First-principles data

Crystal, Symmetry, Case, experimental value, Method, Remark, Result
α-tin, Fd-3m, -, "C44 36 GPa (gray tin (α), single crystal), Debye temperature 210 K (gray); Sn (I41/amd): Young's modulus 49.9 GPa (cast); Sn (β-Sn (white), I41/amd): shear modulus 19.9 GPa, transverse speed of sound 1650 m/s (293 K)", BLYP, -, DOS near E_F (about ±0.2 eV) 0.129 states/eV per atom; arithmetic mean of the Voigt and Reuss shear moduli 17.34 GPa; Young's modulus E in the Hill approximation 43.05 GPa; single-crystal elastic constant C44 21.56 GPa; shear sound speed (polycrystalline) 1.875 km/s; Debye temperature from elastic constants 181.1 K
IrAgCu, P3m1, -, -, GGA-PBEsol, -, DOS near E_F (about ±0.2 eV) 0.741 states/eV per atom
L11 PtCo, -, -, "PtCo (CuAuI type, P4/mmm): ordered moment 1.6 μB (for Co, ordered)", GGA-PBEsol, -, DOS near E_F (about ±0.2 eV) 1.035 states/eV per atom; mean Fermi speed 4.009 10⁵ m/s; spin polarization P close to the Fermi level -64.12 %; largest local spin magnetic moment μ_spin 1.848 μ_B; energy relative to the CsCl-type phase -133.5 meV atom⁻¹
hexagonal manganese sulfide (MnS), P63/mmc, under uniaxial strain of -2.4% in the [11-20] direction, -, WC, doubtful, DOS near E_F (about ±0.2 eV) 0.106 states/eV per atom
NbSe2, -, sheet, -, GFN1-xTB (tight binding), -, DOS near E_F (about ±0.2 eV) 1.601 states/eV per atom
LiOsO3, R-3c, -1.5% biaxial strain in the (0001) plane, -, GGA-PBE, -, DOS near E_F (about ±0.2 eV) 0.566 states/eV per atom; strain energy E_s 4.434 meV atom⁻¹; average of the two in-plane principal stresses (tension taken as positive) -4.399 GPa
orthorhombic Cd2BaS3, Cmmm, lattice parameters set to SrCd2S3 values, -, AM05, -, DOS near E_F (about ±0.2 eV) 0.104 states/eV per atom
L12 Zn3Ti, -, -, -, DFT-LDA, -, DOS near E_F (about ±0.2 eV) 0.756 states/eV per atom; mean Fermi speed 3.709 10⁵ m/s; arithmetic mean of the Voigt and Reuss shear moduli 53.67 GPa; Young's modulus E in the Hill approximation 141.3 GPa; single-crystal elastic constant C11 161.3 GPa; single-crystal elastic constant C12 111.9 GPa
orthorhombic Si3GeSn2, Imm2, "+2% biaxial strain in (001), no Poisson relaxation", -, r2SCAN meta-GGA, doubtful, DOS near E_F (about ±0.2 eV) 0.031 states/eV per atom
monoclinic Sn4Ge3C, Pm, -, -, GGA-PBE, -, DOS near E_F (about ±0.2 eV) 0.220 states/eV per atom
B2 AgCd, -, -, -, DFT-LDA, -, DOS near E_F (about ±0.2 eV) 0.243 states/eV per atom; mean Fermi speed 14.78 10⁵ m/s; arithmetic mean of the Voigt and Reuss shear moduli 22.09 GPa; Young's modulus E in the Hill approximation 62.24 GPa; single-crystal elastic constant C11 116.6 GPa; single-crystal elastic constant C12 112.3 GPa
CoAuCu2Zn4, Pmmm, -, -, GGA-PBEsol, -, DOS near E_F (about ±0.2 eV) 0.446 states/eV per atom
trigonal Sn2VS6, P-3m1, under uniaxial strain of -1.5% in the [0001] direction, -, r²SCAN+rVV10, -, DOS near E_F (about ±0.2 eV) 0.293 states/eV per atom; spin polarization P close to the Fermi level 94.53 %; largest local spin magnetic moment μ_spin 1.415 μ_B
tetragonal iron(II) fluoride (FeF2), P42/mnm, "uniaxial strain ∥ [110]: +2%, transverse dimensions constant", "unstrained FeF2 (rutile, P42/mnm): ordered moment 4.05 μB (powder, for Fe, neutron diffraction)", GGA-PBEsol, not the ground state, DOS near E_F (about ±0.2 eV) 0.539 states/eV per atom; spin polarization P close to the Fermi level -100 %; largest local spin magnetic moment μ_spin 3.672 μ_B; strain energy E_s 2.844 meV atom⁻¹; uniaxial tensile stress (negative in compression) 4.625 GPa
tetragonal Sn3CuO4, P4mm, +1% (001) biaxial strain, -, optB88-vdW, -, DOS near E_F (about ±0.2 eV) 0.211 states/eV per atom
tetragonal Cd2Hf3Ca3C2, P-4m2, +1.5% (001) biaxial strain, -, r2SCAN meta-GGA, "doubtful: the average over energy may be far from the value at the Fermi level itself, and can even change the other way", DOS near E_F (about ±0.2 eV) 0.747 states/eV per atom